First-principles data

Task: estimate the optB86b-vdW result for La2Au4AgAl (R-3m) (on the lattice of La2Au4AgPb).
Answer: computed electronic band gap 0.00 eV

Q: What does DFT (LDA) give for triclinic WCuO4 (remark: doubtful)?
A: The magnetic moment is 0.00 μB/atom.

Task: estimate the DFT-PBE result for CrCuS2 (R3m).
Answer: volume 16.5 A^3/atom
When it is measured, the volume is 16.20 Å³/atom (4 K, diffraction).

Task: estimate the optB88-vdW result for AlBNSb (Cm).
Answer: electronic density of states near the Fermi level (within about 0.2 eV) 0.323 states/eV per atom

Task: estimate the DFT-PBE result for Pb4CuSe4S4 (R3m).
Answer: electronic density of states near the Fermi level (within about 0.4 eV) 0.537 states/eV per atom

Q: What does DFT-PBE give for Zn3Cd3S4Se2 (P3m1) (-3% equibiaxial strain in (0001))?
A: The cell length a is 3.952 Å, the c-axis lattice parameter is 20.63 Å, the calculated density is 4.877 g/cm3, the average nearest-neighbor distance is 2.431 Å, the smallest first-neighbour distance of zinc is 2.341 Å and the longest Zn–neighbour distance in the first coordination sphere is 2.465 Å.

Task: estimate the DFT-PBE result for ordered AlP0.25Sb0.75 (P-4m2) (shear strain of +4.5% between the [001] and [110] directions).
Answer: computed smallest direct gap 0.686 eV

Task: estimate the DFT-r2SCAN result for a 2D slab of InGe2SbS5 (+1.2% in-plane biaxial strain).
Answer: electron effective mass m* 0.30 mₑ

Q: What does DFT-r2SCAN give for TiHfGe2Si2 (F222) (-2.4% equibiaxial strain in (001))?
A: The volume is 15.3 A^3/atom.

Task: estimate the DFT-PBE result for ordered Ge0.25Si0.75 (Pm) (-3% equibiaxial strain in (001)).
Answer: cell length a 6.577 Å, cell parameter along the b axis 3.806 Å, c-axis lattice parameter 9.719 Å, calculated density 3.212 g/cm3, average nearest-neighbor distance 2.339 Å and smallest first-neighbour distance of germanium 2.366 Å

Task: estimate the DFT (LDA) result for AlCu3 (Pmmm) (remark: doubtful: it includes the strain energy of another functional's geometry).
Answer: E_form -0.16 eV/atom
Experimentally, AlCu3 (phase not stated) has a formation enthalpy of -16.8 kcal/mol, or -0.182 eV/atom (298 K).

Task: estimate the DFT-r2SCAN result for LaSO (Cmce) (-0.75% strain applied along the [100] axis) (remark: doubtful).
Answer: orientationally averaged effective hole mass (harmonic average) 0.942 mₑ